Calculated properties

PrBi7Ti6O24 (P1); HSE06 with spin-orbit coupling where it matters, at 300 K (remark: without spin-orbit coupling); density-of-states mass of the electrons in HSE06 1.61 mₑ
GeAs4Se4 (P-3m1); r2SCAN+rVV10; volume 22.7 Å³/atom
Si₃As₄ (001) (I4̄2m); r2SCAN+rVV10; surface energy 0.76 J/m2
Nb₄O₅ (Cmmm); r2SCAN+rVV10; volume 12.2 Å³/atom [expt.: Nb4O5 (P42/nmc): volume = 11.83 Å³/atom (diffraction)]
AlLaS₃ (Pnma); DFT-HSE06; calculated band gap 1.44 eV
ZrSc₃N₄ (Pm3̄m); DFT-r2SCAN; calculated band gap 0.00 eV
MgY₄N₃ (P6₃/mmc); DFT-r2SCAN; volume 18.4 Å³/atom
KZn₂BO₃Cl₂ (R32); DFT-HSE06; volume 21.1 Å³/atom
TiCaN₂ (P4/nmm); DFT-r2SCAN; formation energy -1.65 eV/atom
RhFe₂ (001) (Cmcm); DFT-r2SCAN; work function 4.67 eV
Cu₂SrO₄ (I4₁/a), pH: 7; a Pourbaix diagram (r2SCAN, with tabulated energies of ions and oxides); driving force to decompose in water at pH 7 and 0 V 0.80 eV per atom; share of its atoms other than O and H that dissolve or leave as gas at pH 7 and 0 V 33 %; volume of the solids with oxygen that it turns into at pH 7 and 0 V, over its own 0.0
ZrTaCN (P4/mmm), (001) surface, slab: large; DFT-r2SCAN; adsorption energy of H by r2SCAN -0.277 eV
Ga₃Hf₁₀Sb₃ (010) (Fmm2); DFT-r2SCAN; surface energy 1.74 J/m2
Ti₃O₄ (I4/mmm); DFT-r2SCAN; volume 9.9 Å³/atom
NbBa₂S₄ (I4/mmm); DFT-r2SCAN; bulk modulus 65 GPa
W₂AgTmO₈ (P2/c); DFT-HSE06; volume 12.8 Å³/atom
ordered Sr₀.₅Ca₀.₅O₂ (C2); DFT-r2SCAN; formation energy -2.12 eV/atom
ordered Ga₀.₅Al₁.₅O₃ (P1̄); DD-r2SCANH with spin-orbit coupling; calculated band gap 7.65 eV [expt.: Ga0.5Al1.5O3 (alloy, R-3c): band gap = 7.88 eV (film, XPS energy-loss onset)]
Fe₃MnZr₂ (202̄1) (P6₃/mmc); DFT-r2SCAN; surface energy 2.24 J/m2
Al₂MgSiN₄ (Pmn2₁); DFT-r2SCAN; electronic permittivity by r2SCAN 4.14
Hf2Ni3Al5 (Fm-3m); DFT-r2SCAN; formation energy -0.48 eV/atom
ZrTaOs (Imma); DFT-r2SCAN; bulk modulus 216 GPa
Ir₃Te₈ (R3̄); DFT-r2SCAN; bulk modulus 75 GPa
AlTiFe₂ (Fm3̄m); DFT-r2SCAN; volume 12.1 Å³/atom
AlLa (Cmcm); DFT-r2SCAN; volume 26.5 Å³/atom
TiGeSi (Fdd2); DFT-r2SCAN; mean energy of a set of vacancies 1.89 eV
Al₆PdGd₂Si₄ (R3̄m); DFT-r2SCAN; volume 19.5 Å³/atom
orthorhombic VInO₄; DFT-r2SCAN; energy of a vacancy of O in a face 3.36 eV
ZrRhSb (F-43m); r2SCAN+rVV10; formation energy -1.13 eV/atom
Sn₆Fe₆Zr (P6/mmm); DFT-r2SCAN; shear modulus 67 GPa; Young's modulus 168 GPa
Sc₂Se₃O₉ (101̄1) (P6₃/m); DFT-r2SCAN; surface energy 0.39 J/m2
Ta₁₆InSc₁₅O₆₄ (C2); DFT-r2SCAN; formation energy -3.43 eV/atom